Calculations on Ba$_{3}$Sr$_{2}$Bi$_{3}$ (P6$_{3}$/mcm, #193) with r2SCAN+rVV10 yield a theoretical minimum vertical gap between the valence and conduction bands of 0.26 eV and a theoretical SOC-corrected band gap of 0.14 eV.
Calculations on CsHg(CO3)2 (C2/c) with hybrid DFT (HSE06) yield a theoretical minimum vertical gap between the valence and conduction bands of 0.48 eV and a theoretical SOC-corrected band gap of 0.49 eV.
With GW (G₀W₀@r2SCAN), we obtain for BaNi$_{2}$(PO$_{4}$)$_{2}$ (R$\bar{3}$, #148) a theoretical minimum vertical gap between the valence and conduction bands of 5.65 eV and a theoretical SOC-corrected band gap of 5.62 eV.
Calculations on CuAlP$_{2}$Se$_{6}$ (R3, #146) with GW (G₀W₀@r2SCAN) yield a theoretical minimum vertical gap between the valence and conduction bands of 2.49 eV, a Z$_{VBM}$ of 0.74, a renormalisation factor Z at the conduction-band minimum of 0.78, a theoretical SOC-corrected band gap of 2.42 eV and a theoretical minimum direct band gap with spin-orbit coupling of 2.45 eV.
With hybrid DFT (HSE06), we obtain for La$_{6}$OsCl$_{11}$ (C2/m, #12) a theoretical minimum vertical gap between the valence and conduction bands of 0.63 eV and a theoretical SOC-corrected band gap of 0.62 eV.
With GW (G₀W₀@r2SCAN), we obtain for stannite Cu2ZnGeS4 (I-42m) a theoretical minimum vertical gap between the valence and conduction bands of 1.64 eV, a theoretical SOC-corrected band gap of 1.62 eV and a theoretical minimum direct band gap with spin-orbit coupling of 1.62 eV. Experiment gives it a band gap of 2.25 eV (stannite, 300 K, direct).
Calculations on ThCr2Si2-type RbCo2Se2 (I4/mmm) with hybrid DFT (HSE06) yield a theoretical minimum vertical gap between the valence and conduction bands of 1.30 eV.
Calculations on BaAg2SnS4 (I222) (on the r2SCAN structure) with evGW0 yield a theoretical minimum vertical gap between the valence and conduction bands of 2.61 eV.
With GW (G₀W₀@r2SCAN), we obtain for Cu2CdSiSe2S2 (Fmm2) a theoretical minimum vertical gap between the valence and conduction bands of 1.92 eV, a theoretical SOC-corrected band gap of 1.91 eV and a theoretical minimum direct band gap with spin-orbit coupling of 1.91 eV.
Calculations on chalcopyrite AgInS2 (I-42d) (on the r2SCAN structure) with G₀W₀@HSE06 yield a theoretical minimum vertical gap between the valence and conduction bands of 1.98 eV. In experiments on it, the band gap is 1.87 eV (chalcopyrite, direct).
Calculations on Ag2W2O7 (P-1) with GW (G₀W₀@r2SCAN) yield a theoretical minimum vertical gap between the valence and conduction bands of 3.29 eV, a theoretical SOC-corrected band gap of 3.21 eV and a theoretical minimum direct band gap with spin-orbit coupling of 3.26 eV.
Calculations on Ir2S3 (Pbcn) with GW (G₀W₀@r2SCAN) yield a theoretical minimum vertical gap between the valence and conduction bands of 1.47 eV, a theoretical SOC-corrected band gap of 1.40 eV and a theoretical minimum direct band gap with spin-orbit coupling of 1.42 eV.
With hybrid DFT (HSE06), we obtain for Fr$_{2}$LiYbBr$_{6}$ (Fm$\bar{3}$m, #225) a theoretical minimum vertical gap between the valence and conduction bands of 2.44 eV.
With hybrid DFT (HSE06), we obtain for MgCoSi$_{2}$O$_{6}$ (C2/c, #15) a theoretical minimum vertical gap between the valence and conduction bands of 4.62 eV.
Calculations on Cu$_{2}$CdSnSe$_{2}$S$_{2}$ (C2, #5) with GW (G₀W₀@HSE06) yield a theoretical minimum vertical gap between the valence and conduction bands of 1.09 eV, a theoretical SOC-corrected band gap of 1.09 eV and a theoretical minimum direct band gap with spin-orbit coupling of 1.09 eV.
With GW (G₀W₀@r2SCAN), we obtain for CuCd$_{2}$GaSe$_{4}$ (I$\bar{4}$2m, #121) a theoretical minimum vertical gap between the valence and conduction bands of 1.35 eV, a theoretical SOC-corrected band gap of 1.31 eV and a theoretical minimum direct band gap with spin-orbit coupling of 1.31 eV.
Calculations on tetragonal CsAuBr3 perovskite (I4/mmm) (on the r2SCAN+rVV10 structure) with G₀W₀@r2SCAN, plus r2SCAN's shift by spin-orbit coupling yield a theoretical minimum vertical gap between the valence and conduction bands of 0.94 eV. In experiments on it, the band gap is 1.6 eV (optical measurement).
Calculations on CuIn$_{2}$PS$_{2}$ (I$\bar{4}$m2, #119) with GW (G₀W₀@HSE06) yield a theoretical minimum vertical gap between the valence and conduction bands of 1.17 eV, a theoretical SOC-corrected band gap of 1.15 eV and a theoretical minimum direct band gap with spin-orbit coupling of 1.15 eV.
Calculations on Ce$_{2}$H$_{4}$Se (R$\bar{3}$m, #166) with hybrid DFT (HSE06) yield a theoretical minimum vertical gap between the valence and conduction bands of 2.78 eV.
With GW (G₀W₀@HSE06), we obtain for Cu$_{2}$HgSnSe$_{3}$S (Cm, #8) a theoretical minimum vertical gap between the valence and conduction bands of 0.51 eV.
With hybrid DFT (HSE06), we obtain for K$_{6}$Co$_{3}$Cl$_{14}$ (P1, #1) a theoretical minimum vertical gap between the valence and conduction bands of 1.73 eV.
Calculations on CuGa$_{3}$As$_{2}$Se$_{2}$ (P$\bar{4}$m2, #115) with GW (G₀W₀@HSE06) yield a theoretical minimum vertical gap between the valence and conduction bands of 1.27 eV, a theoretical SOC-corrected band gap of 1.23 eV and a theoretical minimum direct band gap with spin-orbit coupling of 1.23 eV.
With GW (G₀W₀@r2SCAN), we obtain for silver(I) selenate (Ag$_{2}$SeO$_{4}$) (Fddd, #70) a theoretical minimum vertical gap between the valence and conduction bands of 3.17 eV, a theoretical SOC-corrected band gap of 2.94 eV and a theoretical minimum direct band gap with spin-orbit coupling of 3.14 eV.
With GW (G₀W₀@r2SCAN), we obtain for La$_{2}$MgO$_{4}$ (Cmce, #64) a theoretical minimum vertical gap between the valence and conduction bands of 5.17 eV, a theoretical SOC-corrected band gap of 5.16 eV and a theoretical minimum direct band gap with spin-orbit coupling of 5.16 eV.
With revTPSS, we obtain for stibnite antimony(III) sulfide (Pnma, #62) a theoretical minimum vertical gap between the valence and conduction bands of 1.48 eV. Experimentally, it has a smallest direct gap of 1.72 eV (single crystal, direct, optical absorption).
Calculations on Sr3Ru(CN)3 (P63/m) with DFT (r2SCAN) yield a theoretical minimum vertical gap between the valence and conduction bands of 0.45 eV.
With hybrid DFT (HSE06), we obtain for RbCl$_{2}$F$_{8}$ (C2/m, #12) a theoretical minimum vertical gap between the valence and conduction bands of 0.76 eV.
Calculations on MnRhSbO$_{6}$ (C2/c, #15) with hybrid DFT (HSE06) yield a theoretical minimum vertical gap between the valence and conduction bands of 0.92 eV.
Calculations on PbCuAsS3 (Pmn21) (on the r2SCAN structure) with G₀W₀@r2SCAN, plus r2SCAN's shift by spin-orbit coupling yield a theoretical minimum vertical gap between the valence and conduction bands of 1.37 eV. When PbCuAsS3 (Pmn21) is measured, the band gap is 1.33 eV (295 K).
With GW (G₀W₀@r2SCAN), we obtain for Ag3SbS4 (I-42m) a theoretical minimum vertical gap between the valence and conduction bands of 1.26 eV, a theoretical SOC-corrected band gap of 1.22 eV and a theoretical minimum direct band gap with spin-orbit coupling of 1.22 eV.
Calculations on CeCoF$_{6}$ (R$\bar{3}$m, #166) with hybrid DFT (HSE06) yield a theoretical minimum vertical gap between the valence and conduction bands of 2.07 eV.
With GW (G₀W₀@r2SCAN), we obtain for Ag2HgO2 (P43212) a theoretical minimum vertical gap between the valence and conduction bands of 1.43 eV, a theoretical SOC-corrected band gap of 1.42 eV and a theoretical minimum direct band gap with spin-orbit coupling of 1.42 eV.